{"formula": "eulytite (bismuth orthosilicate)", "xc": "rVV10", "E_f [eV per atom]": -2.14}
{"formula": "Heusler Rh2MnSn", "sg": "Fm-3m", "xc": "BEEF-vdW, with its ensemble's spread", "E_f [eV per atom]": -0.48}
{"formula": "K4Nb2S11", "sg": "Pca21, no. 29", "case": "after r2SCAN+rVV10 structural relaxation", "xc": "r2SCAN0", "calculated E_g (direct) [eV]": 3.18}
{"formula": "lithium gallate (LiGaO2)", "sg": "Pna21, no. 33", "xc": "HSEsol", "mean atomic volume [Å^3/atom]": 10.5, "experiment": "volume = 10.75 Å³/atom (diffraction)"}